Crystal, Space group, Case, Functional, Remark, Computed minimum direct energy gap [eV], lab value
Ga8P7As, F-43m, -, HSE03, -, 1.965, -
MgZnO₂, R3̄m, -, RPBE, -, 2.139, "MgZnO2 (alloy, P63mc): band gap = 4.5 eV (film)"
Mo₂Se₃Te, P3m1, biaxially strained by +1.2% in the (0001) plane, HSE06@PBE, -, 1.283, "Mo2Se3Te (alloy, P63/mmc): optical gap = 1.42 eV (1 layer, photoluminescence peak)"
ScGe2SbTe5, P3m1, -, r2SCAN0, -, 1.246, -
BaAl₂ZrO₆, R32, -, LDA+U, -, 3.068, -
demicheleite-(Cl) (BiSCl), Pnma, +4.5% uniaxial strain along [001], HSE06@PBE, -, 2.642, "unstrained BiSCl (SbSI type, Pnma): band gap = 1.89 eV"
Sn₃Si₅, Cmm2, -, HSEsol, -, 0.247, -
RbYOTe, Pmm2, -, DFT (PBEsol), doubtful: the gap is so narrow that the bands may be crossed or inverted, 0.124, -
BiSb₃S₂Te₄, Cm, +1.6% uniaxial strain parallel to [100], PBE0, -, 0.880, -
Si₃GeO₈, Cmmm, -, hybrid DFT (HSE06), -, 5.979, -
Al₄Te₂SeS, P3m1, using the Ga₄Te₂SeS cell parameters, vdW-DF-C09, -, 0.788, -
Ca₂TiSnO₆, P4/mmm, -, HSE03, -, 3.839, -